{"formula": "RhIn3", "sg": "Pnma", "case": "at 4 GPa", "xc": "DFT-r2SCAN", "density of states within about 0.4 eV of the Fermi level [states/eV per atom]": 0.376, "enthalpy relative to the P42/mnm structure [meV/atom]": -13.45}
{"formula": "orthorhombic intermetallic CoPd4In", "sg": "Cmmm, no. 65", "xc": "PET-OMat-S (machine-learned potential)", "bulk modulus [GPa]": 141}
{"formula": "cubic intermetallic TaPdCuIn", "sg": "F-43m, no. 216", "xc": "DFT-PBEsol", "lowest optical phonon at the zone centre (negative if imaginary) [cm⁻¹]": 122.8}
{"formula": "tetragonal intermetallic Mg4PdCu3", "sg": "P4/mmm, no. 123", "xc": "DFT-PBEsol", "formation energy [eV per atom]": -0.22}
{"formula": "tetragonal intermetallic Cd2Y3", "sg": "P4/mmm, no. 123", "case": "at 6 GPa", "xc": "DFT-r2SCAN", "volume [Å³ per atom]": 25.2}
{"formula": "W2CoNiSi2", "sg": "R-3m", "xc": "r2SCAN+rVV10", "density of states within about 0.2 eV of the Fermi level [states/eV per atom]": 0.688}
{"formula": "Sc5SiSeS3", "sg": "Cm", "case": "-3.6% biaxial strain in the (010) plane, other dimensions held", "xc": "DFT-HSE06", "calculated band gap [eV]": 0.00}
{"formula": "orthorhombic intermetallic Ir4AgCu", "sg": "Amm2, no. 38", "case": "-2.4% uniaxial strain along [010]", "xc": "DFT-r2SCAN", "density of states within about 0.2 eV of the Fermi level [states/eV per atom]": 1.073, "energy relative to the unstrained cell [meV/atom]": 8.573, "uniaxial stress, positive in tension [GPa]": -8.901}
{"formula": "YScGa2N4", "sg": "I-4m2", "xc": "RPA@r2SCAN", "formation energy [eV per atom]": -0.98}
{"formula": "hexagonal intermetallic Co2Sn", "sg": "P63/mmc, no. 194", "case": "on the lattice of Co2Ge", "xc": "DFT-r2SCAN", "magnetic moment [μB per atom]": 0.41, "lab value": "unstrained Co2Sn (P63/mmc): saturation moment per atom 0.2667 μB (polycrystal, 10 K, magnetometry)"}
{"formula": "scheelite lutetium orthovanadate", "xc": "DFT-HSE06", "calculated smallest direct gap [eV]": 4.133, "lab value": "LuVO4 (I41/amd): band gap 3.8 eV (single crystal)"}
{"formula": "Gd6As2P3Te", "sg": "C2/m", "xc": "DFT-HSE06", "formation energy [eV per atom]": -1.74}
{"formula": "tetragonal KAlSe2 (potassium aluminum selenide)", "sg": "I4/mcm, no. 140", "case": "+2.4% biaxial strain in the (001) plane, other dimensions held", "xc": "DFT-r2SCAN", "median energy of the optical transitions [eV]": 6.624, "energy relative to the unstrained cell [meV/atom]": 5.094, "mean in-plane stress, positive in tension [GPa]": 1.276}
{"formula": "B2 ruthenium aluminide", "case": "+3% shear strain between [001] and [110]", "xc": "AM05", "density of states within about 0.2 eV of the Fermi level [states/eV per atom]": 0.770, "mean Fermi velocity [10⁵ m/s]": 5.689, "energy relative to the unstrained cell [meV/atom]": 5.303, "shear stress [GPa]": 4.321}
{"formula": "monoclinic In4SSeTe4", "sg": "Cm, no. 8", "case": "on the lattice of Sb4SSeTe4", "xc": "HSEsol", "remark": "doubtful: the gap is so narrow that the bands may be crossed or inverted", "calculated band gap [eV]": 0.14}
{"formula": "tetragonal UCo5Si3 (uranium cobalt silicide)", "sg": "P4/mmm, no. 123", "case": "+0.75% biaxial strain in the (001) plane", "xc": "DFT-PBEsol", "lattice constant a [Å]": 3.878, "density [g/cm³]": 9.174, "mean distance to the nearest neighbour [Å]": 2.371, "shortest distance from Si to its first shell of neighbours [Å]": 2.266, "longest distance from Si to its first shell of neighbours [Å]": 2.554, "strain normal to the (001) plane [%]": -3.956}
{"formula": "monoclinic intermetallic Mg3Y2CuAu", "sg": "C2, no. 5", "case": "C2 order", "xc": "optB88-vdW", "remark": "doubtful: it includes the strain energy of another functional's geometry", "energy relative to the Amm2 order [meV/atom]": 3.380}
{"formula": "tetragonal intermetallic Mg4Ni3In", "sg": "P4/mmm, no. 123", "xc": "DFT-r2SCAN", "density of states within about 0.2 eV of the Fermi level [states/eV per atom]": 0.446}
{"formula": "CaInSn", "sg": "P63/mmc", "xc": "DFT-r2SCAN", "remark": "doubtful", "density of states within about 0.2 eV of the Fermi level [states/eV per atom]": 0.313}
{"formula": "Ti3S4Se2", "sg": "P3m1", "case": "on the lattice of W3S4Se2", "xc": "rev-vdW-DF2", "calculated band gap [eV]": 0.00}
{"formula": "triclinic C9H11NO3", "sg": "P1, no. 1", "xc": "r2SCAN+rVV10", "formation energy [eV per atom]": -0.32}
{"formula": "Na3BrI2", "sg": "Cm", "case": "Imm2 order", "xc": "DFT-r2SCAN", "calculated band gap [eV]": 4.28}
{"formula": "BaCu2TiS4", "sg": "I222", "case": "at 3 GPa", "xc": "DFT-HSE06", "longest distance from S to its first shell of neighbours [Å]": 2.252, "change in volume [%]": -7.576}
{"formula": "Mg3Zn3Se5Te", "sg": "P3m1", "xc": "DFT-r2SCAN", "density [g/cm³]": 4.305, "mean distance to the nearest neighbour [Å]": 2.515, "lattice constant a [Å]": 4.159, "lattice constant c [Å]": 20.38, "mean distance from the Zn site to its 4 nearest neighbours [Å]": 2.538}
{"formula": "V3Si5Ge", "sg": "C2", "xc": "DFT-PBEsol", "remark": "without LO-TO splitting", "highest zone-center phonon [cm⁻¹]": 425}
{"formula": "trigonal carbon diselenide", "sg": "P-3m1, no. 164", "xc": "DFT (LDA)", "formation energy [eV per atom]": 1.33}
{"formula": "Sc4In3S", "sg": "Cmmm", "xc": "DFT-HSE06", "density of states within about 0.2 eV of the Fermi level [states/eV per atom]": 0.428}
{"formula": "trigonal Sn2As2Te5", "sg": "P-3m1, no. 164", "case": "-1% biaxial strain in the (0001) plane", "xc": "rev-vdW-DF2", "calculated smallest direct gap [eV]": 0.197}
{"formula": "orthorhombic BeHg3Se2Te2", "sg": "Cmm2, no. 35", "xc": "PET-MAD-S 1.6+D3(BJ) (machine-learned potential)", "bulk modulus [GPa]": 50}
{"formula": "Rh2CoPtAl4", "sg": "R-3m", "xc": "DFT-PBEsol", "bulk modulus [GPa]": 201}
{"formula": "orthorhombic tungsten disilicide", "sg": "Pnma, no. 62", "xc": "LAK", "density of states within about 0.4 eV of the Fermi level [states/eV per atom]": 0.086}
{"formula": "trigonal Ge2Bi2S5", "sg": "P-3m1, no. 164", "case": "+1.2% biaxial strain in the (0001) plane", "xc": "r2SCANh", "calculated band gap [eV]": 0.95}